Calculations on Mg10TlIn [#5] (under biaxial strain of -1.2% in the (001) plane) with PET-MAD-S 1.6 (machine-learned potential) yield a V/N of 22.4 Å3/atom.

Calculations on alpha-HgI2 [P42/nmc] (+2.4% biaxial strain in the (001) plane, other dimensions held) with vdW-DF-cx (remark: doubtful: it relaxed to a cell whose proportions differ from the given one's by over 8%) yield a computed Eg of 1.15 eV. In experiments on unstrained HgI2 (red tetragonal, P42/nmc), the band gap is 2.1 eV (300 K).

Calculations on C2Ge5Si5 [#156] with GGA-PBE yield a V/N of 18.4 Å3/atom.

With GGA-PBEsol, we obtain for ZrS2 [#137] (remark: without LO-TO splitting) a highest Γ-point phonon frequency of 369 cm^-1. Experiment gives ZrS2 (P-3m1) a highest zone-centre phonon of 335 cm⁻¹ (Raman at room temperature).